[PET-MAD-S 1.6 (machine-learned potential)] Ti2VCN2 (space group Imm2): bulk modulus = 266 GPa
[PBEsol] In4PAs2Sb (space group Pm), -1.5% biaxial strain in the (001) plane: volume = 28.4 Å³ per atom
[PBE+D3] Ag3Cu3Sn2 (space group Pm): density of states within about 0.2 eV of the Fermi level = 0.252 states/eV per atom
[r2SCAN] ordered AlSe0.75S0.25, free-standing 2D crystal: electron affinity = 3.82 eV
[PBE] ZnSiN2 (space group R-3m): hole mass (harmonic mean over directions) = 0.677 m_e
[PBE] ordered Sn0.5Si0.5O2 (space group C2): energy of formation = -1.82 eV per atom
[SevenNet-0 (machine-learned potential)] NiCuAl2 (space group P3m1): elastic constant C44 = 32.43 GPa, Poisson's ratio (Hill average) = 0.380, longitudinal speed of sound in a polycrystal = 5.909 km/s, transverse speed of sound in a polycrystal = 2.596 km/s, elastic Debye temperature = 366.1 K
[LDA] PdSi4 (space group Ccce): density of states within about 0.4 eV of the Fermi level = 0.229 states/eV per atom
[PBEsol+U] CrVO4 (space group P-421m): net moment = 0.50 μB per atom
[PET-OMat-S+D3(BJ) (machine-learned potential)] ordered In0.5Ga1.5O3 (space group Cm), ε_[100] = -2%, uniaxial: energy relative to the unstrained cell = 1.935 meV/atom, uniaxial stress, positive in tension = -2.754 GPa
[vdW-DF-cx] Fe3Co3Ni2 (space group Pmmm) (remark: doubtful: it includes the strain energy of another functional's geometry): energy of formation = -0.01 eV per atom
[PW91] ordered Ba0.5Sr0.5RuO3 (space group Imm2): density of states within about 0.2 eV of the Fermi level = 0.440 states/eV per atom, spin polarisation near the Fermi level = -14.81 %, largest spin moment on one atom = 1.141 μB
[PET-OMat-S+D3(BJ) (machine-learned potential)] TaIrTe4, free-standing 2D crystal, isotropic in-plane strain of -0.5%: energy relative to the unstrained cell = 0.505 meV/atom, mean in-plane stress, positive in tension = -0.422 N/m
[PBE] Sr2MgWSe6 (space group I4/m) (remark: doubtful): density of states within about 0.2 eV of the Fermi level = 0.283 states/eV per atom
[PBEsol] Sn2SSe (space group Pmmn): energy of formation = -0.45 eV per atom
[PBE] Sr2PbZrO6 (space group P4/mmm) (remark: doubtful: it includes the strain energy of another functional's geometry): energy of formation = -2.47 eV per atom
[MACE-MPA-0 (machine-learned potential)] MgCu4Sn (space group F-43m): energy of formation = -0.12 eV per atom
[SevenNet-0 (machine-learned potential)] KMnH3 (space group Pm-3m): shear modulus (Hill average) = 22.68 GPa, Young's modulus (Hill average) = 56.82 GPa, highest zone-centre vibration of the computed cell = 774.2 cm⁻¹, Poisson's ratio (Hill average) = 0.253, longitudinal speed of sound in a polycrystal = 4.915 km/s, transverse speed of sound in a polycrystal = 2.828 km/s
[PBE] TmHoMnB2 (space group Pnma): energy of formation = -0.10 eV per atom
[PBE] In5Bi3 (space group I4/mcm), -1.5% uniaxial strain along [110]: calculated band gap = 0.00 eV [experimental value: unstrained In5Bi3 (I4/mcm): band gap 0 eV (a metal, no gap)]
[RPBE] Hf2Y (space group R-3m) (remark: doubtful: it includes the strain energy of another functional's geometry): energy of formation = 0.17 eV per atom
[PBEsol] WPb2 (space group P6222): calculated band gap = 0.00 eV
[r2SCAN] ScTiN2 (space group P4/mmm), under an applied pressure of 5 GPa: volume = 10.2 Å³ per atom
[optB88-vdW] LaScAl2O6 (space group Imm2), ε_[001] = +0.5%, uniaxial: calculated smallest direct gap = 3.647 eV